{"formula": "wurtzite gallium(III) arsenide", "sg": "P6_3mc", "measured": "GaAs (F-43m): band gap 1.42 eV (300 K); GaAs (zincblende, F-43m): band gap 1.42 eV (300 K, spectroscopic ellipsometry)", "xc": "QSGW with the vertex", "least direct gap by QSGW with the vertex [eV]": 1.57, "band gap by QSGW with the vertex [eV]": 1.57}